{"compound": "BeRuSi", "space_group": "No. 107", "method": "SevenNet-l3i5+D3(BJ) (machine-learned potential)", "softest optical mode frequency at q = 0 (negative if unstable) [cm-1]": 258.1}
{"compound": "Nb5B6", "space_group": "No. 65", "system": "(100) biaxial strain, ε = -1.6%", "method": "mBEEF", "electronic DOS in a window of about ±0.4 eV centered on the Fermi energy [states/eV per atom]": 0.259}
{"compound": "MgSnP2O8", "space_group": "No. 12", "system": "+1% equibiaxial strain in (010), other strain components zero", "method": "DFT (PBEsol)", "remark": "doubtful", "orientationally averaged effective hole mass (harmonic average) [m_e]": 1.997}
{"compound": "Fe3Pd3Mn2", "space_group": "No. 47", "system": "(001) biaxial strain, ε = -0.8%", "method": "DFT (PBEsol)", "remark": "not the ground state", "electronic DOS in a window of about ±0.2 eV centered on the Fermi energy [states/eV per atom]": 1.024, "spin polarization ratio near the Fermi energy [%]": -50.06, "maximum site-projected spin moment [Bohr magnetons]": 3.461, "strain energy Es [meV per atom]": 1.075, "mean in-plane stress σ∥ (positive = tensile) [GPa]": -1.860}
{"compound": "MnFePdNi", "space_group": "No. 10", "method": "SevenNet-0 (machine-learned potential)", "remark": "not the ground state", "softest optical mode frequency at q = 0 (negative if unstable) [cm-1]": -86.46}
{"compound": "TaPt4Ni4", "space_group": "I4/mmm", "method": "EAM (force field)", "remark": "without LO-TO splitting", "maximum zone-center phonon frequency (no LO-TO splitting) [cm-1]": 238}
{"compound": "Ag2BiF8", "space_group": "No. 12", "method": "DFT-LDA", "V/N [Å³/atom]": 13.9}
{"compound": "L10 NiFe", "space_group": "No. 123", "system": "+2.25% shear, axes [001] and [110]", "method": "r2SCAN meta-GGA", "computed VBM–CBM gap [eV]": 0.00}
{"compound": "CdBiAsO5", "space_group": "No. 2", "system": "(001) biaxial strain, ε = +1.5%", "method": "DFT (PBEsol)", "strain energy Es [meV per atom]": 1.676, "mean in-plane stress σ∥ (positive = tensile) [GPa]": 1.475}
{"compound": "Cs2TcFCl5", "space_group": "No. 107", "method": "WC", "electronic DOS in a window of about ±0.2 eV centered on the Fermi energy [states/eV per atom]": 1.635}
{"compound": "Ag2As2S7", "space_group": "C2/m", "method": "TPSS", "remark": "doubtful: it includes the strain energy of another functional's geometry", "formation energy [eV atom⁻¹]": 0.28}
{"compound": "WV3O8", "space_group": "Cmmm", "method": "DFT (PBEsol)", "computed VBM–CBM gap [eV]": 0.00}
{"compound": "Ba3Ge4", "space_group": "No. 71", "method": "r2SCAN meta-GGA", "V/N [Å³/atom]": 30.6, "measured": "Ba3Ge4 (Cmmm): volume 31.12 Å³/atom (diffraction)"}
{"compound": "HfSnPt2Te8", "space_group": "P2/m", "method": "rev-vdW-DF2", "V/N [Å³/atom]": 28.3}
{"compound": "NbWMo2Se8", "space_group": "Imm2", "method": "GFN1-xTB (tight binding)", "remark": "doubtful: it relaxed to a cell whose proportions differ from the given one's by over 8%", "electronic DOS in a window of about ±0.4 eV centered on the Fermi energy [states/eV per atom]": 0.357}
{"compound": "RbAlS2", "space_group": "No. 40", "method": "TASK", "energy at which optical absorption first reaches 10 per micrometre [eV]": 6.617, "reflectance at 589 nm [%]": 6.775, "refractive index at a wavelength of 589 nm": 1.704, "589 nm extinction coefficient": 0.000, "refractive index at a wavelength of 193 nm": 2.229, "193 nm extinction coefficient": 0.123}
{"compound": "Ca2VO4", "space_group": "No. 122", "system": "ferromagnetic", "method": "r2SCAN meta-GGA", "conduction-band effective mass [m_e]": 2.10}
{"compound": "SrCuO2", "space_group": "Cmcm", "system": "+1% uniaxial strain along [010]", "method": "HSE06 hybrid DFT", "remark": "doubtful", "computed VBM–CBM gap [eV]": 0.40, "measured": "unstrained SrCuO2 (Cmcm): band gap 1.42 eV (single crystal, 300 K, polarized absorption)"}
{"compound": "AgPdSn", "space_group": "No. 216", "system": "in the unit cell of AgAuSn", "method": "r2SCAN meta-GGA", "c44 [GPa]": 7.40, "Poisson's ratio from the Hill-averaged bulk and shear moduli": 0.447, "polycrystalline longitudinal elastic wave velocity vl [km s⁻¹]": 2.945, "shear sound speed (polycrystalline) [km s⁻¹]": 0.916, "Debye temperature ΘD from the average sound velocity [K]": 110.2}
{"compound": "Pb4Sn3Se7", "space_group": "No. 160", "method": "DFT (PBEsol)", "V/N [Å³/atom]": 27.4}
{"compound": "FePt2Ni", "space_group": "P4/mmm", "system": "-1.5% biaxial strain in the (001) plane", "method": "EAM (force field)", "strain energy Es [meV per atom]": 2.398, "mean in-plane stress σ∥ (positive = tensile) [GPa]": -2.108}
{"compound": "KAgHgS2", "space_group": "No. 12", "system": "(010) biaxial strain, ε = +3%", "method": "r2SCAN meta-GGA", "strain energy Es [meV per atom]": 4.345, "mean in-plane stress σ∥ (positive = tensile) [GPa]": 0.841}
{"compound": "KLaNbTiO6", "space_group": "F-43m", "method": "r2SCAN meta-GGA", "mass density [g/cm³]": 5.526, "average nearest-neighbour interatomic distance [angstrom]": 2.139, "cell length a [angstrom]": 7.930, "Nb-site bond length averaged over the 6 nearest neighbours [angstrom]": 1.995}
{"compound": "Nb2MoReSe8", "space_group": "P3m1", "system": "-2% biaxial strain in the (0001) plane", "method": "r²SCAN+rVV10", "V/N [Å³/atom]": 20.7}
{"compound": "Ba2Bi2O5", "space_group": "No. 46", "system": "(001) biaxial strain, ε = -3%", "method": "DFT (PBEsol)", "strain energy Es [meV per atom]": 15.37, "mean in-plane stress σ∥ (positive = tensile) [GPa]": -4.337}
{"compound": "ScAgO2", "space_group": "P63/mmc", "method": "mBJ", "conduction-band effective mass [m_e]": 0.67}
{"compound": "ScPt6Ga", "space_group": "No. 123", "method": "DFT (PBEsol)", "formation energy [eV atom⁻¹]": -0.77}
{"compound": "UReB3", "space_group": "No. 194", "system": "uniaxial strain ε = +0.8% along [11-20]", "method": "optB86b-vdW", "electronic DOS in a window of about ±0.2 eV centered on the Fermi energy [states/eV per atom]": 0.742, "strain energy Es [meV per atom]": 1.154, "σ (uniaxial, tension positive) [GPa]": 4.023}
{"compound": "W6PtRh", "space_group": "P4/mmm", "system": "at 3 GPa", "method": "DFT (PBEsol)", "computed VBM–CBM gap [eV]": 0.00}
{"compound": "ferroelectric thiourea (CH4N2S)", "method": "GW (G0W0@HSE06)", "computed VBM–CBM gap [eV]": 6.33}
{"compound": "Bi4Ga4Se8TeS3", "space_group": "No. 6", "method": "r²SCAN+D3(BJ)", "remark": "doubtful: it includes the strain energy of another functional's geometry", "formation energy [eV atom⁻¹]": -0.49}
{"compound": "HfSiO4", "space_group": "F-43m", "system": "+2.4% uniaxial strain along [110], other dimensions held", "method": "evGW0@r²SCAN", "computed VBM–CBM gap [eV]": 7.37, "measured": "unstrained HfSiO4 (amorphous): band gap 6.0 eV"}